Calculated properties

tetragonal AlNi6Te2 in I4mm, #107 | r2SCAN+rVV10 (remark: the magnetic order is undecided) | maximum local magnetic moment 0.24 Bohr magnetons | Js 0.00 T | modulus of the electron spin polarization P(EF) 0.00 % | ferromagnetic stabilization energy relative to the lowest competing magnetic order 0.0 meV per magnetic atom
hexagonal CaPr2 in P6_3/mmc, #194 | r2SCAN (remark: 4f moments left out) | maximum local magnetic moment 0.13 Bohr magnetons | Js 0.02 T | modulus of the electron spin polarization P(EF) 25 %
Ce3InC in Pm-3m | r2SCAN+rVV10 | maximum local magnetic moment 0.70 Bohr magnetons | Js 0.23 T | modulus of the electron spin polarization P(EF) 42 % | ferromagnetic stabilization energy relative to the lowest competing magnetic order 17 meV per magnetic atom
trigonal Hf2Mn3Ta in P-3m1, #164 | r2SCAN | maximum local magnetic moment 0.91 Bohr magnetons | Js 0.18 T | modulus of the electron spin polarization P(EF) 74 % | ferromagnetic stabilization energy relative to the lowest competing magnetic order 9 meV per magnetic atom
rhombohedral MnO6Ti2Zn in R3, #146 | r2SCAN+U | maximum local magnetic moment 4.13 Bohr magnetons | Js 0.00 T | ferromagnetic stabilization energy relative to the lowest competing magnetic order -6 meV per magnetic atom
tetragonal La11Sn10 in I4/mmm, #139 | r2SCAN | maximum local magnetic moment 0.28 Bohr magnetons | Js 0.00 T | modulus of the electron spin polarization P(EF) 0.00 % | ferromagnetic stabilization energy relative to the lowest competing magnetic order -11 meV per magnetic atom
cubic Cu6MoO8 in Pm-3, #200 | r2SCAN (remark: the magnetic order is undecided) | maximum local magnetic moment 1.22 Bohr magnetons | Js 0.00 T
PbMn7O12 in Im-3 | r2SCAN | maximum local magnetic moment 3.36 Bohr magnetons | Js 1.54 T | modulus of the electron spin polarization P(EF) 100 %; vs lab value: PbMn7O12 (R-3): ordered moment = 3.64 μB (for Mn, the largest of three sites' main Fourier components, at 1.5 K, by neutron diffraction, on a powder)
Cu5V2O10 in P21/c | r2SCAN+U | maximum local magnetic moment 0.65 Bohr magnetons | Js 0.00 T | ferromagnetic stabilization energy relative to the lowest competing magnetic order -16 meV per magnetic atom
monoclinic Mg4Mo2O9 in C2/c, #15 | r2SCAN+U | maximum local magnetic moment 0.49 Bohr magnetons | Js 0.15 T | ferromagnetic stabilization energy relative to the lowest competing magnetic order 1 meV per magnetic atom
LaMn2P2 in I4/mmm | r2SCAN | maximum local magnetic moment 3.48 Bohr magnetons | Js 0.00 T | modulus of the electron spin polarization P(EF) 0.00 % | ferromagnetic stabilization energy relative to the lowest competing magnetic order -202 meV per magnetic atom
triclinic O3VYb in P-1, #2 | r2SCAN+U | maximum local magnetic moment 1.41 Bohr magnetons | Js 0.21 T | modulus of the electron spin polarization P(EF) 100 %; vs lab value: O3VYb (distorted perovskite, Pnma): ordered moment = 1.2 μB (for V, 4.2 K, neutron diffraction)
orthorhombic Ca3Hg in Pnma, #62 | r2SCAN (remark: the magnetic order is undecided) | maximum local magnetic moment 0.11 Bohr magnetons | Js 0.00 T | modulus of the electron spin polarization P(EF) 52 %
tetragonal FMnSbSr in P4/nmm, #129 | r2SCAN | maximum local magnetic moment 4.12 Bohr magnetons | Js 0.00 T | ferromagnetic stabilization energy relative to the lowest competing magnetic order -347 meV per magnetic atom
orthorhombic Cs3O4Os in Pnma, #62 | r2SCAN (remark: the magnetic order is undecided) | maximum local magnetic moment 0.33 Bohr magnetons | Js 0.00 T | ferromagnetic stabilization energy relative to the lowest competing magnetic order 0.0 meV per magnetic atom
rhombohedral CoS6Ti3 in R-3, #148 | r2SCAN (remark: the magnetic order is undecided) | maximum local magnetic moment 1.78 Bohr magnetons | Js 0.00 T | modulus of the electron spin polarization P(EF) 0.00 % | ferromagnetic stabilization energy relative to the lowest competing magnetic order -2 meV per magnetic atom; vs lab value: CoS6Ti3 (phase not stated): saturation moment per atom = 0.05 μB (saturation moment, per intercalated metal atom)